tin disulfide [I-42d, No. 122] by DFT (LDA) (remark: doubtful: it includes the strain energy of another functional's geometry) => energy relative to the P63mc structure 137.0 meV/atom
In5Ga3N8 [P-4], +0.5% biaxial strain in the (001) plane by PET-OMAD-S (machine-learned potential) => energy relative to the unstrained cell 0.330 meV/atom, mean in-plane stress, positive in tension 0.774 GPa
ordered Sn0.125Ge0.875 [Amm2, No. 38] by GFN1-xTB (tight binding) => lowest optical phonon at the zone centre (negative if imaginary) 34.99 cm⁻¹
NbFeN2 [P-4m2, No. 115] by DFT (LDA) (remark: doubtful) => density of states within about 0.2 eV of the Fermi level 0.837 states/eV per atom, mean Fermi velocity 2.552 10⁵ m/s
Y4As2Te3 [P-43m, No. 215] by hybrid DFT (HSE06) => theoretical smallest direct gap 0.617 eV
cesium dichloroiodide [R-3m, No. 166] by RPBE (remark: doubtful: it relaxed to a cell whose proportions differ from the given one's by over 8%) => theoretical band gap 2.43 eV
K2ClF [P4/mmm, No. 123] by DFT (LDA) (remark: without LO-TO splitting) => top optical phonon 251 cm⁻¹
Tl3AsSe3 [R3m] by DFT (r2SCAN) => volume 30.1 Å³ per atom [lab value: volume 28.50 Å³/atom (diffraction)]
arsenolite (arsenic trioxide) [Fd-3m, No. 227] by GLLB-SC => mean electron mass 1.57 electron masses
PbGe11 [P3m1] by PBE+SOC (remark: doubtful: it includes the strain energy of another functional's geometry) => energy of formation 0.11 eV per atom
KAlTe2 [Amm2, No. 38] by PBE+D3(BJ) => density of states within about 0.2 eV of the Fermi level 0.427 states/eV per atom, mean Fermi velocity 5.964 10⁵ m/s
ZrMo3N4 [P-3m1, No. 164], at 3 gigapascals by DFT (r2SCAN) => theoretical band gap 0.00 eV
germanium monosulfide [R3m, No. 160], uniaxial strain ε = -2% along [0001] by MACE-MPA-0 (machine-learned potential) => energy relative to the unstrained cell 0.572 meV/atom, uniaxial stress, positive in tension -0.446 GPa
TiLi2Al [Fm-3m, No. 225] by DFT (r2SCAN) => volume 14.8 Å³ per atom
Nb4Ge3C [P-43m, No. 215] by DFT (LDA) => density of states within about 0.2 eV of the Fermi level 0.764 states/eV per atom
hafnium disilicide [Fddd, No. 70] by PET-MAD-S 1.6 (machine-learned potential) => volume 16.0 Å³ per atom [lab value: HfSi2 (Cmcm): volume 16.23 Å³/atom (diffraction)]
MnP-type NiSi [Pnma], +1.6% biaxial strain in the (001) plane by MS2 => density of states within about 0.2 eV of the Fermi level 0.244 states/eV per atom
BiSbSe3, ultrathin sheet by HSE06@PBE => theoretical band gap 1.04 eV
Ba3HfTi2O9 [P4/mmm, No. 123], uniaxial strain ε = +2% along [001] by optB88-vdW => mean electron mass 0.66 electron masses
trinickel silicide [Pm-3m, No. 221], fixed Ni3Ge cell by PET-OMat-S (machine-learned potential) (remark: without LO-TO splitting) => top optical phonon 284 cm⁻¹
beta-Si3N4 [P63/m], +2.4% uniaxial strain along [1-100] by DFT (r2SCAN) => volume 10.5 Å³ per atom [lab value: unstrained Si3N4 (P63/m): volume 10.42 Å³/atom (diffraction)]
ordered Sn0.6Ge0.3Si0.1 [R3m, No. 160] by GFN1-xTB (tight binding) => bulk modulus 57 GPa
Ge4S2SeTe, sheet by SCAN (remark: doubtful: it relaxed to a cell whose proportions differ from the given one's by over 8%) => mean electron mass 0.37 electron masses
Hf2MoSi6 [I4/mmm, No. 139], fixed W2MoSi6 cell by DFT (r2SCAN) => density of states within about 0.2 eV of the Fermi level 0.451 states/eV per atom